Simulation summary

Ti3VN4 (No. 221), double counting: fixed, bands: pbesol, kelvin: 600; PBEsol+DMFT at 600 K with a fixed double counting, paramagnetic; gap in the paramagnetic DMFT spectral function 0.0 eV; DMFT mass enhancement 1/Z 1.95; γ per formula unit (DMFT) 20.7 mJ/(mol K²); largest long-time local moment (z component, paramagnetic DMFT) 1.11 μ_B; max. local √⟨m_z²⟩ (DMFT) 2.00 μ_B
Cs10Sn4Te3 (I-42m); r2SCAN+rVV10; formation energy -0.81 eV per atom
Fe2Sc2Sb2O9 (No. 55); r2SCAN+U+rVV10; total magnetic moment per atom 0.00 μ_B/atom
Ag2InGaSe4 (No. 82); the Wannier-Mott model (on r2SCAN's masses and permittivity) (remark: by the Wannier-Mott model); calculated exciton binding energy Eb accounted for in the optical band gap 0.01 eV
SiP2O7 (No. 176); HSE06; total magnetic moment per atom 0.00 μ_B/atom
Fe2O(AsO4) (No. 12); r2SCAN+U; mass density 4.58 g/cm3; energy relative to competing phases 35 meV per atom
NbWO5 (No. 10); r2SCAN+U; formation energy -2.52 eV per atom
YCu6O8 (No. 225); r2SCAN+U; net magnetisation per magnetic atom with non-collinear spins allowed 0.17 μ_B
Pa3N4 (No. 220), (310) face; r2SCAN; surface energy 1.25 J m-2
MgAs2O6 (P-31m), (10-11) surface; r2SCAN+rVV10; surface energy 1.25 J m-2
ZnGa2TiO6 (No. 8), without spin polarization; r2SCAN; average volume per atom 10.4 A^3/atom
Y2TiSnO6 (P21/m); r2SCAN+rVV10; total magnetic moment per atom 0.00 μ_B/atom
Ti3OsIr (No. 107); PBEsol; bulk elastic modulus 220 GPa
TiSbO3(CO2) (No. 8); r2SCAN+U+rVV10; total magnetic moment per atom 0.00 μ_B/atom
Y2Cu2MgS5 (No. 63); r2SCAN; average volume per atom 20.7 A^3/atom
MnPd (No. 14); r2SCAN; maximum local magnetic moment 4.09 μ_B; magnetic polarization J 0.00 T; absolute value of the spin polarization at EF 0.00 %; FM stabilisation energy against the most favourable competing order -124 meV per magnetic atom; vs experiment: MnPd (P4/mmm): ordered moment 4.4 μB (for Mn, neutron diffraction)
PaNi (No. 199); r2SCAN; mass density 13.89 g/cm3; cohesive energy of the solid 5.88 eV per atom; DOS(EF) 0.358 per eV per atom
VCr2C (No. 63); r2SCAN; calculated bandgap 0.00 eV
ZrTiVMn3 (No. 164), (01-12) face; r2SCAN; surface energy 2.20 J m-2
Pt2O2(SeO3) (No. 36); r2SCAN+rVV10; average volume per atom 14.7 A^3/atom
AlPO4 (Fddd); r2SCAN+rVV10; formation energy -2.84 eV per atom; vs experiment: AlPO4 (P3221): formation enthalpy -1734 kJ/mol (298.15 K, HF solution calorimetry of Juza et al.)
NpN2 (Fm-3m); r2SCAN; mass density 12.33 g/cm3; energy relative to competing phases 160 meV per atom; cohesive energy of the solid 5.79 eV per atom; DOS(EF) 0.93 per eV per atom
antiperovskite MgCo3C, element: C; r2SCAN; average screening-induced shift of the carbon 1s level -1.24 eV
B3N3I2 (No. 8); diffusion Monte Carlo on cohesion (with LDA's fixed nodes, against r2SCAN+rVV10); cohesive energy correction ΔE_coh from diffusion quantum Monte Carlo -0.11 eV per atom
Mg4Ni2RuO8 (Pmmn); r2SCAN+U; formation energy -2.17 eV per atom
Y2MnBBi (No. 5); r2SCAN+rVV10; formation energy -0.63 eV per atom
SnGe2Si (No. 166); r2SCAN; calculated bandgap 0.00 eV
ZrSn2O6 (No. 162); r2SCAN; average volume per atom 12.2 A^3/atom
ScMn7Co16Si8 (No. 225); r2SCAN; formation energy -0.49 eV per atom
Cr3Al3C (Fd-3m); PBEsol; mass density 5.14 g/cm3; energy relative to competing phases 196 meV per atom; DOS(EF) 0.66 per eV per atom
ScPdB (No. 47); r2SCAN; average volume per atom 13.4 A^3/atom
SrLa2MnO6 (Cmcm); r2SCAN+U; average volume per atom 14.8 A^3/atom